DFT results

PdGe (Pm-3m) by DFT (r2SCAN) → photon-energy span of the optically clear window above the lowest-lying plasmon mode 0.00 eV, energy width of the hyperbolic regime 0.00 eV, CIELAB chroma 28, L* 89, a* value -4, colour coordinate b* 27
tetragonal AgInGeSe₄ (I-4, no. 82) by DFT (r2SCAN) → electronic dielectric constant 7.61, lowest zone-centre optical mode frequency 47 cm-1, highest zone-centre vibrational frequency including the LO shift 298 cm-1
tetragonal Nb₅Bi₂ (I4/mmm, no. 139) by DFT (r2SCAN) → formation energy with respect to competing phases 27 meV atom⁻¹, electronic density of states at the Fermi level N(EF) 0.74 per eV per atom
α-zinc thioaluminate by hybrid DFT (HSE06) → calculated direct band gap 3.50 eV, crystal density 3.27 g/cm3, formation energy with respect to competing phases -32 meV atom⁻¹; vs experiment: density 3.3 g/cm³ (spinel, experimental density)
cubic Fe₇Ir (Im-3m, no. 229) by DFT (r2SCAN) → crystal density 9.89 g/cm3, formation energy with respect to competing phases -5 meV atom⁻¹, crystal binding energy relative to isolated atoms 5.07 eV/atom
NaBeAs (P63/mmc) by HSE06, of the electrons alone, at long wavelengths → Δn 0.403, refractive index 2.654
hexagonal SrRh₃Pb₅ (P6/mmm, no. 191) by DFT (r2SCAN) → heat of formation -0.20 eV/atom
alpha-Na2B4O7 (P-1) by r2SCAN+rVV10 → total magnetic moment per atom 0.00 μB/atom
monoclinic tin tungstate (P2₁/c, no. 14) by r2SCAN+rVV10 → formation energy with respect to competing phases 64 meV atom⁻¹
2H-tin disulfide by DFT (r2SCAN) → crystal density 4.14 g/cm3, crystal binding energy relative to isolated atoms 3.55 eV/atom; vs experiment: density 4.5 g/cm³ (288 to 298 K), cohesive energy 3.49 eV per atom (heats of formation)
cubic MnFeCoGe (F-43m, no. 216) by DFT (r2SCAN) → total magnetic moment per atom 1.01 μB/atom; vs experiment: saturation moment per atom 1.05 μB (polycrystal, 3 K, vibrating sample magnetometry)
CaLaFe4B4 (P4/mmm) by r2SCAN+rVV10 → total magnetic moment per atom 0.00 μB/atom
tetragonal KTh₂Sb₄Te₂ (I4/mmm, no. 139) by r2SCAN+rVV10, from the optical spectrum → ħω_p (Drude) 4.65 eV
rhombohedral lead tellurite (R3c, no. 161) by DD-r2SCANH with spin-orbit coupling → calculated E_gap 2.90 eV
Sr2RhHg (Fm-3m) by DFT (PBEsol) → calculated E_gap 0.00 eV
orthorhombic ZrAuAl (Pnma, no. 62) by DFT (r2SCAN) → crystal density 9.44 g/cm3, formation energy with respect to competing phases -21 meV atom⁻¹, crystal binding energy relative to isolated atoms 4.92 eV/atom, electronic density of states at the Fermi level N(EF) 0.44 per eV per atom